DFT results

- CoCu3Al5 (space group P2/m), under an applied pressure of 6 GPa: DFT (PBE) (remark: doubtful) largest atomic spin magnetic moment 0.231 Bohr magnetons
- CeCu2SiGe (space group I4mm), (100)-plane biaxial strain: +0.8%: DFT (PBEsol) largest atomic spin magnetic moment 0.299 Bohr magnetons, strain energy per atom 1.751 meV per atom, direction-averaged in-plane stress σip (positive for tension) 1.861 GPa
- Gd2NiAs2 (space group P63/mmc): PBE+U largest atomic spin magnetic moment 6.900 Bohr magnetons
- Fe3SO6 (space group R3), under an applied pressure of 15 GPa: HSEsol largest atomic spin magnetic moment 4.029 Bohr magnetons
- CrTaO4 (space group Pmn21): AM05 largest atomic spin magnetic moment 2.758 Bohr magnetons
- MnBi2S4, sheet: PBEsol+U largest atomic spin magnetic moment 4.532 Bohr magnetons
- NiAs-type MnSe (space group P63/mmc), (0001)-plane biaxial strain: +3%: DFT (PBE) largest atomic spin magnetic moment 3.989 Bohr magnetons, strain energy per atom 10.35 meV per atom, direction-averaged in-plane stress σip (positive for tension) 3.123 GPa
- CdMn2ZnTe4 (space group Pm): DFT (PBE) largest atomic spin magnetic moment 4.302 Bohr magnetons
- Mn2Au2P (space group Cccm): DFT (PBE) largest atomic spin magnetic moment 3.470 Bohr magnetons
- Gd2O3 (space group P-3m1), lattice parameters set to La2O3 values: DFT (r2SCAN) largest atomic spin magnetic moment 6.760 Bohr magnetons
- Ca4Fe6O13 (space group Fmm2): PBE+U largest atomic spin magnetic moment 4.210 Bohr magnetons
- BiCoO2S (space group Pmm2), under an applied pressure of 4.5 GPa: optB88-vdW largest atomic spin magnetic moment 1.589 Bohr magnetons
- NaCrO2 (space group C2/m), +3% biaxial strain in the (001) plane: revPBE largest atomic spin magnetic moment 2.643 Bohr magnetons
- SrVSi3O9 (space group P-6c2): DFT (r2SCAN) largest atomic spin magnetic moment 0.990 Bohr magnetons
- Co3Al2GeO8 (space group Imm2), -2.25% uniaxial strain parallel to [100]: DFT (r2SCAN) largest atomic spin magnetic moment 2.420 Bohr magnetons
- MnNiCl4 (space group Cmmm): PW91 largest atomic spin magnetic moment 4.189 Bohr magnetons
- CuAsF4 (space group Cmmm), under an applied pressure of 8 GPa: DFT (PBE) largest atomic spin magnetic moment 0.000 Bohr magnetons
- Na2Bi2Fe2O7 (space group P-3m1): DFT (r2SCAN) largest atomic spin magnetic moment 3.960 Bohr magnetons
- Ag4CrO4 (space group Cmcm): PBE+U largest atomic spin magnetic moment 1.950 Bohr magnetons
- NaMn6TlO12 (space group P2): PBE+U largest atomic spin magnetic moment 3.910 Bohr magnetons
- KNbV2O8 (space group R-3): PBE+U largest atomic spin magnetic moment 0.000 Bohr magnetons
- Lu2Fe2In (space group P4/mbm): DFT (PBE) largest atomic spin magnetic moment 1.890 Bohr magnetons
- Y3MnB7 (space group Cmcm): DFT (PBE) largest atomic spin magnetic moment 0.290 Bohr magnetons
- NaNiMo2O8 (space group P2/c): PBE+U largest atomic spin magnetic moment 1.500 Bohr magnetons
- Gd4ZrIn6Al9 (space group R-3m): PBE+U largest atomic spin magnetic moment 6.940 Bohr magnetons
- Ba2LaRuO6 (space group P-1): WC largest atomic spin magnetic moment 1.861 Bohr magnetons [experimental value: ordered moment 1.96 μB (powder, for Ru, neutron diffraction)]
- Li3Cr4O8 (space group R-3m): DFT (r2SCAN) largest atomic spin magnetic moment 2.850 Bohr magnetons
- MgCo7O8 (space group Cm): PBE+U largest atomic spin magnetic moment 2.650 Bohr magnetons
- K2NiVF7 (space group Imma): PBE+U largest atomic spin magnetic moment 1.910 Bohr magnetons
- MnPbO4 (space group Cmmm), lattice parameters set to MnSnO4 values: hybrid DFT (HSE06) largest atomic spin magnetic moment 2.978 Bohr magnetons
- triclinic NiV2O6, -2% uniaxial strain parallel to [001]: DFT (PBEsol) largest atomic spin magnetic moment 1.373 Bohr magnetons, strain energy per atom 1.991 meV per atom, uniaxial stress (+ tensile, − compressive) -3.046 GPa
- KFeF3 (space group P4/mmm): DFT (r2SCAN) largest atomic spin magnetic moment 3.698 Bohr magnetons [experimental value: KFeF3 (perovskite, Pm-3m): ordered moment 4.4 μB (for Fe, neutron diffraction)]